{"formula": "HfPtSi", "sg": "F-43m, #216", "case": "under biaxial strain of -1.2% in the (001) plane", "xc": "vdW-DF-C09", "remark": "doubtful", "effective mass of electrons [m_e]": 1.07}
{"formula": "zinc-blende BP", "sg": "F-43m", "case": "at 5 GPa", "expt.": "BP (F-43m) at ambient pressure: volume 11.77 Å³/atom (diffraction)", "xc": "PBEsol", "mean atomic volume [Å^3/atom]": 11}
{"formula": "LiCu₂Zn", "sg": "Fm-3m, #225", "xc": "LDA", "mean atomic volume [Å^3/atom]": 12}
{"formula": "TiWTaAl", "sg": "F-43m", "case": "on the lattice of TiWMoAl", "xc": "PET-OMAD-S (machine-learned potential)", "remark": "without LO-TO splitting", "highest phonon wavenumber at q = 0 (without LO–TO splitting) [cm⁻¹]": 343}
{"formula": "rock-salt SrS", "sg": "Fm-3m, #225", "expt.": "smallest direct gap 4.83 eV (NaCl structure, 2 K, at X)", "xc": "PBE", "theoretical Eg^dir [eV]": 2.970}
{"formula": "ordered In₀.₅Al₀.₅N", "sg": "R3m, #160", "expt.": "In0.5Al0.5N (alloy, wurtzite, P63mc): optical gap 2.56 eV (film, sputtered on sapphire, degenerate n-type 10^20-10^21 cm-3, Burstein-Moss shifted)", "xc": "HSE06@PBE", "theoretical Eg [eV]": 1.9}
{"formula": "AlBPSb", "sg": "P3m1", "case": "+1.6% uniaxial strain along [0001]", "xc": "PBEsol", "incompressibility [GPa]": 86}
{"formula": "HfTiC", "sg": "R3m, #160", "xc": "PET-OMat-S (machine-learned potential)", "elastic modulus C44 [GPa]": 39.51, "Hill-averaged Poisson ratio": 0.296, "polycrystalline P-wave velocity [km/s]": 4.968, "polycrystalline shear wave velocity [km/s]": 2.675, "ΘD (elastic) [K]": 361.7}
{"formula": "TiP", "sg": "P63/mmc", "expt.": "TiP (hexagonal, P63/mmc): formation enthalpy -283 kJ/mol (298 K)", "xc": "PBE", "heat of formation [eV per atom]": -1.1}
{"formula": "FeSi-type RuSi", "sg": "P2₁3, #198", "xc": "PET-OMAD-S (machine-learned potential)", "GH [GPa]": 90.85, "Young's modulus (Voigt–Reuss–Hill average) [GPa]": 237.1, "elastic modulus C11 [GPa]": 284.4, "elastic modulus C12 [GPa]": 161.2, "elastic modulus C44 [GPa]": 117.9, "Hill-averaged Poisson ratio": 0.305}
{"formula": "CdPd", "sg": "P-6m2, #187", "xc": "PBE", "lowest ω_opt(Γ) (< 0 if imaginary) [cm⁻¹]": 96.37}
{"formula": "hexagonal diamond Si", "sg": "P6₃/mmc, #194", "expt.": "Si (Fd-3m): smallest direct gap 3.4 eV (300 K)", "xc": "PBEsol", "theoretical Eg^dir [eV]": 0.971}